AM05 gives ordered Hf0.5Zr0.5GeO4 in Cm a calculated direct band gap of 3.738 eV.
LDA+SOC predicts that TiCo in Pm-3m (remark: doubtful) has an electronic DOS in a window of about ±0.2 eV centered on the Fermi energy of 1.359 states/eV per atom and a mean magnitude of the group velocity on the Fermi surface of 3.172 10⁵ m/s.
SCAN gives Mo2SSe3 in P-6m2 a mh* (harmonic average over directions) of 1.067 m0.
GGA-PBEsol gives ScCu3In2O6 in C2/m (+1.5% uniaxial strain along [010]) (remark: doubtful) a mh* (harmonic average over directions) of 3.154 m0.
MACE-MPA-0 (machine-learned potential) predicts that ordered W0.375Mo0.625N in P-6m2 (remark: without LO-TO splitting) has a highest phonon wavenumber at q = 0 (without LO–TO splitting) of 617 cm^-1.
r²SCAN gives Hf5Nb3 in Pm (at 20 gigapascals) an electronic DOS in a window of about ±0.2 eV centered on the Fermi energy of 0.950 states/eV per atom.
MACE-MPA-0 (machine-learned potential) gives B2 TiRu in Pm-3m (remark: without LO-TO splitting) a highest phonon wavenumber at q = 0 (without LO–TO splitting) of 209 cm^-1.
GGA-PBEsol predicts that Li2IrMoO6 in R3 has an electronic DOS in a window of about ±0.2 eV centered on the Fermi energy of 0.479 states/eV per atom, a spin polarization around the Fermi energy of -48.27 % and a maximum site-projected spin moment of 0.525 μB.
GFN1-xTB (tight binding) predicts that wurtzite BeSe has a G_VRH of 69.36 GPa, a VRH Young's modulus of 165.0 GPa, an energy difference ΔE with respect to the zincblende phase of 9.85 meV/atom, a Poisson's ratio (Hill) of 0.190, a vL (polycrystal) of 6.500 km/s and a transverse acoustic velocity vT in polycrystalline form of 4.022 km/s.
r²SCAN predicts that rock salt VN in Fm-3m has a single-crystal elastic constant C44 of 143.5 GPa, a Poisson's ratio (Hill) of 0.278, a vL (polycrystal) of 9.570 km/s, a transverse acoustic velocity vT in polycrystalline form of 5.311 km/s and a Debye characteristic temperature from elastic data of 857.9 K. Measurements on it find a Debye temperature of 527 K (NaCl type, 298 K, diffraction, X-ray Debye-Waller factors). Measurements on VN (Fm-3m) find a Poisson's ratio of 0.256 (film, VRH average of measured elastic constants). Measurements on VN (cubic, Fm-3m) find a C44 of 138 GPa (epitaxial single-crystal film on MgO(001), 1.2 um thick, SAW velocity directional variation).
DFT-LDA predicts that monoclinic ZrO2 has a conduction-band effective mass of 1.39 m0.
DFT-LDA predicts that InGaAlP3 in Imm2 (under biaxial strain of -1.5% in the (001) plane) has a conduction-band effective mass of 0.12 m0.
SevenNet-0 (machine-learned potential) gives PbSi7C8 in P3m1 a single-crystal elastic constant C44 of 89.60 GPa, a Poisson's ratio (Hill) of 0.257, a vL (polycrystal) of 8.264 km/s, a transverse acoustic velocity vT in polycrystalline form of 4.726 km/s and a Debye characteristic temperature from elastic data of 695.5 K.
PBE+U predicts that Na3YV2O8 in P-3m1 has a maximum site-projected spin moment of 0.000 μB.
HSE gives SrLaFe2O6 in R32 a magnetic moment of 0.90 μB/atom.
MACE-MPA-0 (machine-learned potential) gives SrSnO3 in Imma a volume of 13.7 Å3/atom. Experiment gives SrSnO3 (Pnma) a volume of 13.13 Å³/atom (diffraction).